First-principles data

## HfZrO$_4$ [I4$_1$/a]
WC results
remark: doubtful: it includes the strain energy of another functional's geometry
formation energy per atom: -3.52 eV per atom

## CaCuP [P63/mmc], +3% uniaxial strain along [0001], other dimensions held
PET-OMAD-S (machine-learned potential) results
energy difference ΔE with respect to the unstrained lattice: 4.491 meV per atom
uniaxial stress (tension positive): 2.676 GPa

## ZrNbF$_6$ [Fm$\bar{3}$m], -0.5% biaxial strain parallel to (111)
GGA-PBE results
density of electronic states g(E) within roughly 0.2 eV on either side of the Fermi level: 1.086 states/eV per atom
energy difference ΔE with respect to the unstrained lattice: 0.082 meV per atom
⟨σ$_∥$⟩ (tension positive): -0.118 GPa

## GaP [R$\bar{3}$m]
r²SCAN results
mean atomic volume: 20.6 Å³/atom
lab value: GaP (F-43m): volume = 20.24 Å³/atom (diffraction)

## MoSe2, sheet
HSE results
E$_{vac}$ − E$_{CBM}$: 3.58 eV

## SnGeO4 [P21/c]
LAK results
conduction-band effective mass: 0.22 m0

## Li3TiAl2O6 [C2/m]
PET-OMat-S (machine-learned potential) results
remark: without LO-TO splitting
highest Γ-point phonon frequency: 639 cm-1

## As2Se3, sheet
GGA-PBE results
E$_{vac}$ − E$_{CBM}$: 4.51 eV

## NbMnP [Pnma]
GGA-PBEsol results
theoretical bandgap: 0.00 eV

## cubic LaAlO$_3$ [Pm$\bar{3}$m], -1% biaxial strain parallel to (001)
PET-MAD-S 1.6 (machine-learned potential) results
mean atomic volume: 10.6 Å³/atom
lab value: unstrained LaAlO3 (Pm-3m): volume = 11.11 Å³/atom (diffraction)

## ScCu$_2$InO$_4$ [P2/m], -1% biaxial strain parallel to (001)
GGA-PBE results
conduction-band effective mass: 0.63 m0

## Sr$_2$ScNbO$_6$ [Amm2], -1.5% biaxial strain parallel to (010)
WC results
mean atomic volume: 13.0 Å³/atom

## HfZr$_3$O$_8$ [Pmm2]
SCAN results
theoretical direct gap E$_g$,dir: 4.807 eV

## ScInGa$_2$S$_6$ [P$\bar{3}$m1]
GGA-PBE results
formation energy per atom: -0.79 eV per atom

## ZrPtGe [P4$_2$/mmc]
PET-MAD-S 1.6 (machine-learned potential) results
mean atomic volume: 20.2 Å³/atom
lab value: ZrPtGe (Pnma): volume = 16.91 Å³/atom (295 K, diffraction)

## InTe [R3m]
HSE06+D4 results
theoretical direct gap E$_g$,dir: 0.855 eV
lab value: InTe (tetragonal TlSe-type, I4/mcm): band gap = 0.4 eV (77 K, scanning tunnelling spectroscopy)

## TiSnF$_8$, ultrathin sheet, in-plane ε$_{xx}$ = ε$_{yy}$ = -2%
LAK results
E$_{vac}$ − E$_{CBM}$: 6.80 eV

## In$_6$AlSb$_7$ [I$\bar{4}$m2]
PET-OMAD-S (machine-learned potential) results
formation energy per atom: -0.08 eV per atom

## AgIn [P3m1], +2.4% biaxial strain parallel to (0001)
r²SCAN results
strain component in the direction normal to (0001): -2.144 %

## 3R-MoS2 [R3m]
SCAN results
theoretical bandgap: 0.86 eV

## Al2Mo [P-3m1]
PET-OMAD-S (machine-learned potential) results
mean atomic volume: 14.9 Å³/atom

## CuPt-ordered GaAlAs$_2$, uniaxial [0001] strain of +1.5%
GW (G0W0@PBE) results
theoretical direct gap E$_g$,dir: 1.638 eV

## Al$_2$PAs [P3m1], -1.5% biaxial strain parallel to (11$\bar{2}$0)
GGA-PBEsol results
conduction-band effective mass: 0.34 m0

## TaSiGe$_2$ [P$\bar{4}$m2]
PET-OMat-S (machine-learned potential) results
remark: doubtful: it relaxed to a cell whose proportions differ from the given one's by over 8%
mean atomic volume: 23.3 Å³/atom

## SnS$_2$ [I$\bar{4}$2d], +1.2% biaxial strain parallel to (001)
WC results
energy difference ΔE with respect to the unstrained lattice: -0.077 meV per atom
⟨σ$_∥$⟩ (tension positive): 0.041 GPa

## In$_2$AlSbAs$_2$ [Imm2]
PBEsol+D3(BJ) results
mean atomic volume: 28.0 Å³/atom

## WMoO$_6$ [Amm2], under 1.5 GPa
GGA-PBEsol results
conduction-band effective mass: 0.44 m0

## alpha-Zr [P63/mmc]
LDA results
frequency of the lowest Γ-point optical mode (negative values denote imaginary frequencies): 54.40 cm-1

## Li$_2$TaNbO$_6$ [C2/m], uniaxial [100] strain of +1.2%
GGA-PBEsol results
remark: doubtful
hole eff. mass (directional harmonic avg.): 1.536 m0

## Mg$_2$SiO$_4$ [P$\bar{3}$m1], uniaxial [0001] strain of +1%
GGA-PBEsol results
frequency of the lowest Γ-point optical mode (negative values denote imaginary frequencies): 142.7 cm-1

## PbCdTe2 [R-3m], +1.5% biaxial strain in the (0001) plane, other dimensions held
LDA results
energy difference ΔE with respect to the unstrained lattice: 4.808 meV per atom
⟨σ$_∥$⟩ (tension positive): 1.728 GPa

## Cs$_2$Zn$_3$N$_2$O [P6/mmm]
MACE-MPA-0+D3(BJ) (machine-learned potential) results
remark: without LO-TO splitting
highest Γ-point phonon frequency: 785 cm-1